Calculated properties

formula, symmetry, case, measured, theory, volume [Å³ per atom]
Rb2Cd2O3, P21/c, -, -, r²SCAN+rVV10, 19
trigonal Ba2H3(BH4), P3m1, -, -, r2SCAN, 13
tetragonal HfGeTe, P4/nmm, -, volume 21.22 Å³/atom (diffraction), r²SCAN+rVV10, 21
cubic Ba3InN, Pm-3m, -, -, r²SCAN+rVV10, 34
RhThTe, P4/nmm, -, -, r²SCAN+rVV10, 26
cubic La3Sb, Pm-3m, -, -, PBE, 31
trigonal ordered In0.5Ga0.5BO3, P312, -, -, r²SCAN+rVV10, 10
tetragonal KZrRh5As2, P4/mmm, -, -, PBE, 19
TlScS2, P3m1, -, -, r²SCAN+rVV10, 25
Li2BN2, I4/mmm, -, -, PBE, 13
hexagonal V3W2Si3, P6_3/mcm, -, -, r2SCAN, 14
trigonal Ta3N4H, P-3m1, no spin, -, r²SCAN+rVV10, 10